Computed values

As measured, undoped MgGeO3 (Pbca) has an optical gap of 5.68 eV (polycrystal, 295 K, diffuse reflectance). Within HSE06, the point defect In(Ge) in MgGeO3 (space group C2/m, No. 12) (x_In = 16.7%) is found to have a calculated width of the largest electronic gap close to EF of 3.078 eV, a calculated energy gap between occupied and unoccupied states of 1.015 eV, a M_tot per cell of 1 μ_B and a largest local magnetic moment (spin contribution) of 0.676 μ_B.

Within r2SCANh, the point defect Vac(Co)^0 in Co3Zn2O8 (space group P6_3mc, No. 186) (26 atoms per supercell) (remark: doubtful) is found to have a calculated width of the largest electronic gap close to EF of 0.415 eV and a calculated energy gap between occupied and unoccupied states of 0.415 eV.